DFT results

r2SCAN predicts that V11Al4 (space group P42/mnm) has a volume of 14.0 A^3/atom.
r2SCAN predicts that the (211) facet of Cu2InO4 (space group I41/a) has a surface formation energy of 1.23 J m-2.
r2SCAN predicts that In2ZrSe3 (space group P21/m) has an ε_elec from r2SCAN of 14.26.
r2SCAN+U predicts that Ba2MnO3 (space group C2/c) has a bulk modulus B0 of 75 GPa.
In experiments on SiB3 (Imma), the band gap is 2.0 eV (diffuse reflectance). HSE06 gives β-SiB3 a calculated electronic band gap of 2.15 eV.
r2SCAN gives the (110) facet of TlCu2O2 (space group Imma) an E_vac − E_VBM of 4.53 eV.
r2SCAN+rVV10 gives the (021) facet of CsBaI3 (space group Cmcm) a surface formation energy of 0.25 J m-2.
r2SCAN predicts that BaCO2 (space group Imm2) has a density ρ of 4.02 g/cm3 and an E_coh of 5.65 eV atom⁻¹.